First-principles data

At the PET-MAD-S 1.6 (machine-learned potential) level, SrRbH2F (P4/mmm) shows a volume of 22 Å³ per atom.

At the rev-vdW-DF2 level, bcc Li shows a volume of 20 Å³ per atom. Experimentally, it has a volume of 21.61 Å³/atom (293 K, diffraction).

According to HSE06 hybrid DFT, MoVGe4 (C2/m) has a volume of 15 Å³ per atom.

At the MS2 level, Ga4Ta2Zr (I4/mmm) shows a volume of 17 Å³ per atom.

According to HSE06 hybrid DFT, ordered Ti2Mo0.5W0.5Al3 (C2/m) has a volume of 16 Å³ per atom.

At the r2SCAN meta-GGA level, TiNiCuIn (F-43m) shows a volume of 14 Å³ per atom.

According to rev-vdW-DF2, 2H-SnS2 (P-3m1) (at 4.5 GPa) has a volume of 21 Å³ per atom.

According to MACE-MPA-0 (machine-learned potential), Lu2FeZnO6 (R-3) has a volume of 12 Å³ per atom.

At the MACE-MPA-0+D3(BJ) (machine-learned potential) level, BiCu2CsCl6 (R-3) (under 0.5 GPa) shows a volume of 32 Å³ per atom.

At the DFT (PBEsol) level, AlB4N5 (R3m) (under 10 GPa) shows a volume of 7 Å³ per atom.

According to PET-OMAD-S (machine-learned potential), InAgSe2 (R-3m) ([1-100] axis strained uniaxially by -1.5%) has a volume of 22 Å³ per atom. Experiment gives unstrained InAgSe2 (I-42d) a volume of 27.27 Å³/atom (diffraction).

According to PET-OMat-S (machine-learned potential), GaRh5CoMo (Pmmm) has a volume of 14 Å³ per atom.

According to r2SCAN+SOC, Bi4AuIn3 (I-42m) has a volume of 37 Å³ per atom.

According to DFT (PBEsol), ordered Hg0.25Mg0.75Se (P-43m) has a volume of 27 Å³ per atom.

At the r2SCAN+D3(BJ) level, RuNO2F6 (Cmmm) (under 6 GPa) shows a volume of 11 Å³ per atom.

According to HSE06 hybrid DFT, Zn2NiCoZr2Sc2 (I4mm) has a volume of 17 Å³ per atom.

At the PET-MAD-S 1.6 (machine-learned potential) level, ordered Ga0.25Al0.75N (P-43m) ((001) in-plane biaxial strain of +1.5%) shows a volume of 11 Å³ per atom.

At the DFT (PBEsol) level, Zr2CoNi (P21/m) (at 12 GPa) shows a volume of 15 Å³ per atom.

At the rigid-ion Morse (force field) level, MgZnO2 (R3m) (+2% biaxial strain in the (0001) plane) shows a volume of 12 Å³ per atom.

At the DFT-LDA level, 10H-ZnS (P6_3mc) ((11-20) in-plane biaxial strain of +0.75%) shows a volume of 19 Å³ per atom. Experiment gives unstrained ZnS (10-layer polytype, P63mc) a volume of 19.76 Å³/atom (diffraction).

According to HSE06 hybrid DFT, SnCu (P2_1/m) has a volume of 19 Å³ per atom. Measurements on SnCu (P63/mmc) find a volume of 19.33 Å³/atom (diffraction).

At the optB88-vdW level, PtSi2 (Pnnm) shows a volume of 17 Å³ per atom.

According to r2SCAN+D3(BJ)-ATM, Bi2STeCl2 (P3m1) ([0001] axis strained uniaxially by +2%) has a volume of 31 Å³ per atom.

According to HISS, La2AsSb (R-3m) has a volume of 32 Å³ per atom.

According to DFT (PBEsol), ordered HgSe0.5Te0.5 (R3m) has a volume of 32 Å³ per atom.

At the DFT (PBEsol) level, GaCdPdBa (R3m) ([0001] axis strained uniaxially by -1%) shows a volume of 25 Å³ per atom.

At the r2SCAN meta-GGA level, TiAg2Fr2Te4 (C222) shows a volume of 37 Å³ per atom.

According to OFR2, NiIrNb6 (Pm-3) has a volume of 16 Å³ per atom.

At the DFT (PBEsol) level, Al6CuAg3 (P-3m1) shows a volume of 16 Å³ per atom.

At the GFN1-xTB (tight binding) level, ordered Ga0.4Al0.6P0.8As0.2 (Imm2) shows a volume of 22 Å³ per atom.

According to r2SCAN meta-GGA, Mg4BaGe2Si (P4/mmm) has a volume of 23 Å³ per atom.

According to DFT (PBEsol), CuLi4NBrCl (Imm2) has a volume of 16 Å³ per atom.